trigonal MgCd4Zn3S8 (P3m1), +1.6% uniaxial strain along [0001]
functional: DD-r2SCANH
calculated min. direct gap: 2.705 eV

tetragonal Cs2TeO2F4 (I4/mmm)
functional: B3PW91
calculated min. direct gap: 5.616 eV

triclinic GaTaO4 (P1)
functional: HSE12
calculated min. direct gap: 5.210 eV

monoclinic C2H3AuClN (P21/m)
functional: HSE06+D3(BJ)
calculated min. direct gap: 4.808 eV

orthorhombic Ta3N5, +1.5% uniaxial strain along [001]
functional: HSE06 hybrid DFT
calculated min. direct gap: 2.448 eV

tetragonal BeFeSi (I4mm), on the lattice of BeOsSi
functional: HSE06 hybrid DFT
calculated min. direct gap: 1.836 eV

chalcopyrite CdSnP2, -1% biaxial strain in the (100) plane
functional: HSE06 hybrid DFT
calculated min. direct gap: 1.234 eV
harmonic average of the effective mass of holes over crystal directions: 0.188 m₀
E(ε) − E(0): 1.599 meV/atom
mean in-plane stress (negative in compression): -0.928 GPa
observed: unstrained CdSnP2 (I-42d): band gap 1.17 eV

triclinic C10H14O4Pt (P-1)
functional: HSE06 hybrid DFT
calculated min. direct gap: 3.658 eV

tetragonal ZnY2GeN4 (I-42m)
functional: r2SCAN meta-GGA
calculated min. direct gap: 2.116 eV

monoclinic ZrPtS3Se (Pm)
functional: vdW-DF-cx
calculated min. direct gap: 0.700 eV

monoclinic RbSeO2F (P21/m), -1.6% biaxial strain in the (001) plane
functional: HSE06 hybrid DFT
calculated min. direct gap: 5.194 eV
harmonic average of the effective mass of holes over crystal directions: 3.515 m₀
E(ε) − E(0): 1.890 meV/atom
mean in-plane stress (negative in compression): -0.740 GPa

rhombohedral GeSnSTe (R3m)
functional: HSE06 hybrid DFT
calculated min. direct gap: 0.707 eV

tetragonal Be2SnSiP4 (I-4)
functional: r2SCAN meta-GGA
calculated min. direct gap: 1.557 eV

monoclinic LaYH2I4 (C2/m), on the lattice of LaScH2I4
functional: HSE03
calculated min. direct gap: 3.724 eV
harmonic average of the effective mass of holes over crystal directions: 1.584 m₀

tetragonal ZnTe (P42/mnm)
functional: SCAN0
calculated min. direct gap: 3.227 eV
observed: ZnTe (zincblende, F-43m): band gap 2.3 eV

monoclinic CCl2OS (P21/c)
functional: HSE06+D3(BJ)
calculated min. direct gap: 4.475 eV
G_VRH: 3.54 GPa
E_Hill: 9.16 GPa
Poisson's ratio (Hill): 0.293